crystal	space group	theory	calculated band-gap energy [eV]	experiment
CaPbCl4	C2/m	hybrid DFT (HSE06)	4.66	-
YBi2O4Cl	P4/mmm	hybrid DFT (HSE06)	2.40	band gap = 2.5 eV (powder, diffuse reflectance)
Rb3ScAs2	Ibam	hybrid DFT (HSE06)	1.27	-
Zr6Ir7Ga16	Fm-3m	DFT (r2SCAN)	0.00	-
zirconium nitride fluoride	P21/c	hybrid DFT (HSE06)	3.30	-
LaIrP	I41md	DFT-PBE	0.00	band gap = 0 eV (a metal, no gap)
In4TiGe3O14	P21	hybrid DFT (HSE06)	3.25	-
rhombohedral PSN	R3	hybrid DFT (HSE06)	3.91	Pb2ScNbO6 (alloy, Pm-3m): band gap = 3.2 eV (optical absorption edge)
BaMgSbH	P3m1	hybrid DFT (HSE06)	2.26	-
Ca2Pt	Fm-3m	DFT-PBE	0.00	-
Ba2CuO2Br	R-3m	DD-r2SCANH with spin-orbit coupling	4.97	-
zinc-blende ZnSe	F-43m	DD-RSH-CAM with spin-orbit coupling	2.97	band gap = 2.58 eV (sphalerite, at Γ)
TlThSbO6	P312	hybrid DFT (HSE06)	3.85	-
Pb3Mg4TiO12	P1	r2SCAN+rVV10	1.89	-
CaSn2N2	P-3m1	hybrid DFT (HSE06)	1.90	-
NaTl2ScF6	Fm-3m	r2SCAN+rVV10	4.88	-